DFT results

## Pd$_2$NCl in P$\bar{4}$m2, #115
PET-OMat-S (machine-learned potential) results
Hill shear modulus: 13.08 GPa
isotropic Young's modulus in the Voigt–Reuss–Hill (VRH) scheme: 37.52 GPa
elastic tensor component C$_{11}$: 137.6 GPa
elastic tensor component C$_{12}$: 41.18 GPa
elastic tensor component C$_{13}$: 86.47 GPa
elastic tensor component C$_{33}$: 206.5 GPa

## Pb$_4$NbSc in I422, #97
PET-OMat-S (machine-learned potential) results
V/N: 26 A^3/atom

## InSbTe$_3$, two-dimensional structure
DFT-PBE results
theoretical E$_g$: 0.3 eV

## Ni$_2$NbSc in Pm, #6, uniaxial strain ε = -3% along [001]
MACE-MPA-0 (machine-learned potential) results
V/N: 15 A^3/atom

## ZrV3Si2Ge2 in Pm
SevenNet-l3i5 (machine-learned potential) results
softest optical mode frequency at q = 0 (negative if unstable): 109.8 cm-1

## In$_3$YN$_4$ in Cmmm, #65
DFT-r2SCAN results
remark: doubtful: the gap is so narrow that the bands may be crossed or inverted
theoretical E$_g$: 0.1 eV

## Zn$_2$MgO$_3$ in P3m1, #156, ordering with P3m1 symmetry, 17% of pairs unlike
SCAN results
remark: doubtful: it includes the strain energy of another functional's geometry
energy relative to the ordered P63mc structure: 1.904 meV atom⁻¹

## trigonal tellurium, (0001) biaxial strain, ε = -1%
DFT (LDA) results
remark: without LO-TO splitting
top zone-centre optical mode: 123 cm-1
experimental value: unstrained Te (P3121): highest zone-centre phonon 141.2 cm⁻¹ (powder, Raman)